double perovskite Ba2NiWO6: theory against experiment

Band gap: calculated: RPBE 1.59 eV; rVV10 1.71 eV; DFT (PBE) 1.40 eV; r2SCAN0 5.72 eV; mBJ 3.46 eV; HSE06+D3 4.60 eV; PBEsol+U 2.82 eV; DFT-LDA 0.57 eV; PBE0 4.99 eV; DFT (PBEsol) 0.91 eV; PBEsol0 4.78 eV; G0W0@HSE06 5.01 eV; DFT (r2SCAN) 3.03 eV; hybrid DFT (HSE06) 4.51 eV | measured: 3.2 eV (powder, UV-visible diffuse reflectance)